PBE0@PBE predicts that Cd2ZnS2Se [I-4m2] (+1% biaxial strain in the (001) plane, other dimensions held) has a calculated lowest direct band-gap energy E_dir of 2.671 eV.

LDA gives CsTlF2 [P4/mmm, no. 123] (at the lattice parameters of CsKF2) a calculated lowest direct band-gap energy E_dir of 3.159 eV.

HSE06@PBE predicts that ordered In0.5Ga0.5N [P3m1, no. 156] (-1% [11-20] uniaxial strain) has a calculated lowest direct band-gap energy E_dir of 1.328 eV. In experiments on In0.5Ga0.5N (alloy, wurtzite, P63mc), the band gap is 1.75 eV (film, 295 K, optical absorption).

HSEsol gives orthorhombic lanthanum dititanate [Cmc21, no. 36] a calculated lowest direct band-gap energy E_dir of 4.505 eV. In the lab, La2Ti2O7 (monoclinic perovskite, P21) shows a band gap of 3.8 eV.

B3LYP gives ordered Hf0.75Zr0.25O2 [P1, no. 1] a calculated lowest direct band-gap energy E_dir of 5.835 eV.

PBE gives Sn2WO5 [C2/m, no. 12] a calculated lowest direct band-gap energy E_dir of 2.615 eV.

HSE06@PBE predicts that ordered ZnS0.5Te0.5 [P-4m2, no. 115] (-3% equibiaxial strain in (001), other strain components zero) has a calculated lowest direct band-gap energy E_dir of 1.794 eV.

PBE predicts that silicon has a calculated lowest direct band-gap energy E_dir of 2.558 eV. When it is measured, the smallest direct gap is 3.35 eV (crystalline silicon, E0' transition).

GW (G0W0@PBE) gives AlBN2 [P3m1, no. 156] (under 5 GPa) a calculated lowest direct band-gap energy E_dir of 6.515 eV.

HSE03 gives ScGa2AlO6 [R3, no. 146] a calculated lowest direct band-gap energy E_dir of 5.282 eV.

PBE predicts that Pb2ZnSSe2 [I-4m2] (on the lattice of Cd2ZnSSe2) has a calculated lowest direct band-gap energy E_dir of 0.267 eV.

PBE predicts that Pb2MgS2Se [P-3m1, no. 164] has a calculated lowest direct band-gap energy E_dir of 0.852 eV.

PBE gives wurtzite Si0.5Ge0.5 a calculated lowest direct band-gap energy E_dir of 0.393 eV.

rev-vdW-DF2 predicts that ordered PbS0.25Se0.75 [Pmm2, no. 25] has a calculated lowest direct band-gap energy E_dir of 0.342 eV.

GW (G0W0@PBE) gives ordered Cd0.25Mg0.5Zn0.25S0.75Se0.25 [Cm, no. 8] (biaxially strained by +2.4% in the (001) plane) a calculated lowest direct band-gap energy E_dir of 3.061 eV.

PBEsol predicts that ordered Hf0.5Zr0.5GeO4 [I-4m2, no. 119] (biaxially strained by -4.5% in the (001) plane) has a calculated lowest direct band-gap energy E_dir of 4.242 eV.